{"formula": "La2 Sb1 Te1", "sg": "#227", "xc": "DFT (r2SCAN)", "D(E) averaged from about 0.4 eV below to about 0.4 eV above EF [states/eV per atom]": 0.430}
{"formula": "Cu₉In₂Ge (copper indium germanide)", "sg": "#123", "xc": "DFT (LDA)", "D(E) averaged from about 0.4 eV below to about 0.4 eV above EF [states/eV per atom]": 0.295}
{"formula": "BeTl₂PbTe₄ (beryllium thallium lead telluride)", "sg": "#42", "case": "fixed BeTl₂GeTe₄ cell", "xc": "DFT (r2SCAN)", "D(E) averaged from about 0.4 eV below to about 0.4 eV above EF [states/eV per atom]": 0.305}
{"formula": "Fe-Pt-Ni compound FePt₃Ni₂", "sg": "#1", "case": "ordered, space group P1", "xc": "r2SCAN-L", "D(E) averaged from about 0.4 eV below to about 0.4 eV above EF [states/eV per atom]": 0.926, "spin polarization near the Fermi level [%]": -50.85, "maximum spin magnetic moment on a single atom [Bohr magnetons]": 3.144}
{"formula": "HfVSn₂S₈ (hafnium vanadium tin sulfide)", "sg": "#156", "case": "ISPIN = 1", "xc": "r2SCAN+D3(BJ)", "D(E) averaged from about 0.4 eV below to about 0.4 eV above EF [states/eV per atom]": 0.339}
{"formula": "O1 Sb3 Te3", "sg": "#176", "xc": "MS2", "remark": "doubtful", "D(E) averaged from about 0.4 eV below to about 0.4 eV above EF [states/eV per atom]": 0.345}
{"formula": "CrN", "sg": "I4/mmm", "observed": "CrN (Fm-3m): Young's modulus 400 GPa (298 K), Poisson's ratio 0.22 (film); CrN (orthorhombic, Pnma): ordered moment 2.4 μB (for Cr)", "xc": "BEEF-vdW", "D(E) averaged from about 0.4 eV below to about 0.4 eV above EF [states/eV per atom]": 0.627, "Hill shear modulus [GPa]": 153.2, "E_VRH [GPa]": 379.1, "maximum spin magnetic moment on a single atom [Bohr magnetons]": 2.421, "isotropic Poisson ratio (VRH)": 0.237, "longitudinal wave speed cL in a polycrystal [km/s]": 8.525}
{"formula": "La-Ti-Ni compound LaTiNi", "sg": "#62", "xc": "HSE12s", "D(E) averaged from about 0.4 eV below to about 0.4 eV above EF [states/eV per atom]": 0.743}
{"formula": "Pt-Ag-Au compound Pt₃AgAu", "sg": "#8", "case": "ordered, space group R3m", "xc": "DFT (LDA)", "D(E) averaged from about 0.4 eV below to about 0.4 eV above EF [states/eV per atom]": 0.909}
{"formula": "Ta-W-Co compound Ta₃WCo₈", "sg": "#160", "case": "FM", "xc": "SCAN+rVV10", "D(E) averaged from about 0.4 eV below to about 0.4 eV above EF [states/eV per atom]": 1.049, "spin polarization near the Fermi level [%]": -8.79, "maximum spin magnetic moment on a single atom [Bohr magnetons]": 1.493}
{"formula": "In₂MnSn₂S₆ (indium manganese tin sulfide)", "sg": "#12", "xc": "DFT (r2SCAN)", "D(E) averaged from about 0.4 eV below to about 0.4 eV above EF [states/eV per atom]": 0.156, "spin polarization near the Fermi level [%]": -5.53, "maximum spin magnetic moment on a single atom [Bohr magnetons]": 4.330}
{"formula": "Mg₄NiPtS₈ (magnesium nickel platinum sulfide)", "sg": "#12", "case": "uniaxial strain ε = +0.8% along [100]", "xc": "DFT (r2SCAN)", "remark": "doubtful: the average over energy may be far from the value at the Fermi level itself, and can even change the other way", "D(E) averaged from about 0.4 eV below to about 0.4 eV above EF [states/eV per atom]": 0.320}
{"formula": "MnFe₃B₄ (manganese iron boride)", "sg": "#12", "xc": "hybrid DFT (HSE06)", "D(E) averaged from about 0.4 eV below to about 0.4 eV above EF [states/eV per atom]": 0.238, "spin polarization near the Fermi level [%]": -17.68, "maximum spin magnetic moment on a single atom [Bohr magnetons]": 2.958}
{"formula": "F1 H11 Sc4", "sg": "#8", "xc": "DFT (r2SCAN)", "D(E) averaged from about 0.4 eV below to about 0.4 eV above EF [states/eV per atom]": 0.039}
{"formula": "URh₂Si₂ (uranium rhodium silicide)", "sg": "#139", "case": "(110)-plane biaxial strain: +3.6%, cell clamped out of plane", "observed": "unstrained URh2Si2 (ThCr2Si2 type, I4/mmm): ordered moment 2 μB (for U)", "xc": "hybrid DFT (HSE06)", "D(E) averaged from about 0.4 eV below to about 0.4 eV above EF [states/eV per atom]": 0.307, "maximum spin magnetic moment on a single atom [Bohr magnetons]": 2.287}
{"formula": "Co₃Ni₅B₈ (cobalt nickel boride)", "sg": "#8", "xc": "WC", "remark": "doubtful: the average over energy may be far from the value at the Fermi level itself, and can even change the other way", "D(E) averaged from about 0.4 eV below to about 0.4 eV above EF [states/eV per atom]": 0.492}
{"formula": "Hf2 Nb1 Se6 Ta1 Te2", "sg": "#156", "xc": "r2SCAN+rVV10", "D(E) averaged from about 0.4 eV below to about 0.4 eV above EF [states/eV per atom]": 0.376}
{"formula": "Ti-Rh-Co-Tl compound TiRhCoTl", "sg": "#119", "xc": "OFR2", "D(E) averaged from about 0.4 eV below to about 0.4 eV above EF [states/eV per atom]": 0.445, "maximum spin magnetic moment on a single atom [Bohr magnetons]": 1.307}
{"formula": "Ir-Pd compound Ir₃Pd₅", "sg": "#15", "xc": "DFT-PBEsol", "D(E) averaged from about 0.4 eV below to about 0.4 eV above EF [states/eV per atom]": 1.447, "structural energy difference relative to the P4/mmm form [meV per atom]": 10.20}
{"formula": "Mg-Ti-Fe compound MgTi₃Fe₈", "sg": "#160", "xc": "BEEF-vdW", "remark": "doubtful", "D(E) averaged from about 0.4 eV below to about 0.4 eV above EF [states/eV per atom]": 0.861, "spin polarization near the Fermi level [%]": -3.78, "maximum spin magnetic moment on a single atom [Bohr magnetons]": 2.028}
{"formula": "LaOsAl4", "sg": "Pmma", "case": "+2.4% biaxial strain in the (010) plane, other dimensions held", "xc": "BEEF-vdW", "D(E) averaged from about 0.4 eV below to about 0.4 eV above EF [states/eV per atom]": 0.437, "average in-plane stress (σxx + σyy)/2 (tensile > 0) [GPa]": 4.198}
{"formula": "Ni-Pt-Ag compound NiPtAg₁₂", "sg": "#2", "xc": "r2SCAN+rVV10", "D(E) averaged from about 0.4 eV below to about 0.4 eV above EF [states/eV per atom]": 0.414}
{"formula": "Ti2SiMoC4", "sg": "P3m1", "case": "-3% biaxial strain in the (0001) plane", "xc": "rMS-RPBEl", "D(E) averaged from about 0.4 eV below to about 0.4 eV above EF [states/eV per atom]": 0.345}
{"formula": "La3Ni2N6", "sg": "I4/mmm", "xc": "DFT (r2SCAN)", "D(E) averaged from about 0.4 eV below to about 0.4 eV above EF [states/eV per atom]": 0.539}
{"formula": "Ti-Ta-Rh-Al compound TiTa₂RhAl₈", "sg": "#25", "xc": "DFT (r2SCAN)", "D(E) averaged from about 0.4 eV below to about 0.4 eV above EF [states/eV per atom]": 0.438}
{"formula": "S7 Se1 Sn2 Ta2", "sg": "#156", "case": "at 2 gigapascals", "xc": "HSE06+D3(BJ)", "D(E) averaged from about 0.4 eV below to about 0.4 eV above EF [states/eV per atom]": 0.228}
{"formula": "Ba2Nb5O9", "sg": "P4/mmm", "case": "+2% biaxial strain in the (001) plane", "xc": "r2SCAN+SOC", "D(E) averaged from about 0.4 eV below to about 0.4 eV above EF [states/eV per atom]": 0.186, "strain energy [meV per atom]": 13.75, "average in-plane stress (σxx + σyy)/2 (tensile > 0) [GPa]": 7.891}
{"formula": "V₂TiReS₈ (vanadium titanium rhenium sulfide)", "sg": "#25", "xc": "rVV10", "D(E) averaged from about 0.4 eV below to about 0.4 eV above EF [states/eV per atom]": 0.286, "spin polarization near the Fermi level [%]": 35.27, "Hill shear modulus [GPa]": 28.59, "E_VRH [GPa]": 72.81, "maximum spin magnetic moment on a single atom [Bohr magnetons]": 0.800, "isotropic Poisson ratio (VRH)": 0.273}
{"formula": "Zr2FeIn3", "sg": "P63/mmc", "xc": "DFT (LDA)", "remark": "not the ground state", "D(E) averaged from about 0.4 eV below to about 0.4 eV above EF [states/eV per atom]": 1.095, "spin polarization near the Fermi level [%]": -16.22}
{"formula": "Ru-Rh-In compound RuRh₂In₃", "sg": "#139", "case": "+0.75% (001) biaxial strain", "xc": "DFT (r2SCAN)", "D(E) averaged from about 0.4 eV below to about 0.4 eV above EF [states/eV per atom]": 0.309, "strain energy [meV per atom]": 1.362, "average in-plane stress (σxx + σyy)/2 (tensile > 0) [GPa]": 1.895}
{"formula": "Fe-Co-Zn compound Fe₅CoZn₂", "sg": "#55", "xc": "LAK", "D(E) averaged from about 0.4 eV below to about 0.4 eV above EF [states/eV per atom]": 0.517, "spin polarization near the Fermi level [%]": -53.72, "maximum spin magnetic moment on a single atom [Bohr magnetons]": 2.817}
{"formula": "Hf-Ti-Ag compound HfTiAg₁₀", "sg": "#139", "case": "uniaxial strain ε = +1% along [001]", "xc": "optB88-vdW", "D(E) averaged from about 0.4 eV below to about 0.4 eV above EF [states/eV per atom]": 0.579}